Simulation summary

cubic SrZrO3 [Pm-3m]
functional: WC
remark: doubtful
hole effective mass m_h* harmonically averaged over directions: 1.223 m₀

molybdenum disulfide, atomically thin sheet, under an in-plane biaxial strain of +1.6%
functional: DFT-PBEsol
calculated E_gap: 1.50 eV

AlGaN2 [P3m1, no. 156], under uniaxial strain of -1% in the [0001] direction
functional: TPSS
calculated direct band gap: 2.772 eV

PtCoO2 [R-3m], -4.5% uniaxial strain along [11-20]
functional: DFT-PBEsol
mean atomic volume: 9.9 Å3/atom

TlPd5As [P4/mmm, no. 123], under uniaxial strain of -2% in the [100] direction
functional: DFT-r2SCAN
length of lattice vector c: 7.156 Å
density: 11.66 g/cc
average nearest-neighbour interatomic distance: 2.592 Å
minimum first-shell distance around Pd: 2.476 Å
maximum first-shell bond length around palladium: 2.935 Å
average lateral strain: 0.850 %
experiment: unstrained TlPd5As (P4/mmm): a = 4.001, c = 7.043 Å (powder XRD)

PtWS4 [I-4, no. 82]
functional: DFT-PBE
mean atomic volume: 27.5 Å3/atom

ZrPbSr2O6 [Fm-3m, no. 225]
functional: DFT-HSE06
calculated direct band gap: 4.248 eV

Al2BiLaO6 [R32, no. 155], ε_biax = +1% in the (0001) plane
functional: DFT-PBEsol
mean atomic volume: 10.9 Å3/atom

zinc-blende indium antimonide
functional: LAK
remark: doubtful
isotropic shear modulus μ (Hill approximation): 21.03 GPa
Hill-averaged Young's modulus: 53.34 GPa
elastic stiffness constant C11: 56.66 GPa
elastic stiffness constant C12: 29.21 GPa
elastic stiffness constant C44: 27.99 GPa
Poisson's ratio (Voigt–Reuss–Hill average): 0.268
experiment: shear modulus = 22.1 GPa (isotropic average of measured elastic constants), Young's modulus = 61.9 GPa (zincblende, isotropic polycrystal average), C11 = 66.08 GPa, C12 = 36.5 GPa (cubic), C44 = 31.32 GPa (sphalerite, single crystal, extrapolated to 0 K), Poisson's ratio = 0.298 (isotropic average of measured elastic constants)

MgPbS2 [R3m]
functional: DFT-PBE
lowest q = 0 optical phonon frequency ν_opt (minus sign if imaginary): 36.35 cm-1

Zr2S3Se [P3m1, no. 156]
functional: optB88-vdW
mean atomic volume: 23.5 Å3/atom

Cu2CsBr3 [Cmcm, no. 63], external pressure of 3 GPa
functional: GLLB-SC
calculated direct band gap: 3.546 eV
experiment: Cu2CsBr3 (Cmcm) at ambient pressure: optical gap = 3.89 eV (powder, photoluminescence excitation peak at room temperature)